Computed values

Ti2Fe2Rh2SiAl (space group P-4m2) by PBEsol => elastic tensor component C13 199.4 GPa, elastic tensor component C33 270.8 GPa, elastic tensor component C44 111.3 GPa, maximum local spin moment 0.501 Bohr magnetons, ν_VRH 0.350, polycrystalline longitudinal sound velocity 6.472 km s⁻¹
ordered Hf0.75Zr0.25S1.25Se0.75 (space group P3m1) by evGW0@r²SCAN => calculated band gap Eg 0.94 eV
Ba2RhPdSn4 (space group Amm2), under 3 GPa pressure by r2SCAN => N(E) within ~0.2 eV of EF 0.422 states/eV per atom
SrLa2PbO6 (space group R-3), keeping the CaLa2PbO6 lattice by PBEsol => electron band mass 0.64 mₑ
In2S3 (diindium trisulfide) (space group R-3c) by BEEF-vdW => electron band mass 0.08 mₑ
Pd2In3 (space group P-3m1), +2.4% biaxial strain in the (0001) plane by r2SCAN => calculated band gap Eg 0.00 eV
HfCuSiP (space group P4/nmm) by GAM (remark: without LO-TO splitting) => highest optical phonon frequency at Γ 427 cm⁻¹
WFe3Si2 (space group P4/mmm), under 3 GPa pressure by vdW-DF2 => N(E) within ~0.2 eV of EF 0.471 states/eV per atom
ordered Ga0.5Al0.5P0.75Sb0.25 (space group Cm) by GFN1-xTB (tight binding) => Hill-averaged shear modulus GH 34.14 GPa, E_VRH 87.87 GPa, ν_VRH 0.287, empirical-model Hv 5.155 GPa, polycrystalline longitudinal sound velocity 5.556 km s⁻¹, transverse acoustic velocity vT in polycrystalline form 3.037 km s⁻¹
ordered Cd0.2Hg0.8Se (space group I-4), -4.5% biaxial strain parallel to (001) by r2SCAN => cell volume per atom 28.7 Å³/atom
Sr2PtZn (space group R3m) by rMS-RPBEl => N(E) within ~0.2 eV of EF 0.564 states/eV per atom
V2Pt3 (space group Cmcm) by PET-OMat-S (machine-learned potential) => cell volume per atom 14.6 Å³/atom
CrB-type ScSi (space group Cmcm) by vdW-DF => N(E) within ~0.2 eV of EF 0.547 states/eV per atom, average Fermi velocity 4.077 10⁵ m/s
C4H4Cl2 (space group P-1), at 6 GPa by TASK => electron band mass 0.77 mₑ
NaLaTi2O6 (sodium lanthanum titanate) (space group P4/mmm) by PBEsol => ΔHf -3.17 eV per atom
CoPt3 (space group C2/m), parallel magnetic moments by SOGGA11 => cell volume per atom 14.4 Å³/atom [lab value: CoPt3 (Pm-3m): volume 14.06 Å³/atom (diffraction)]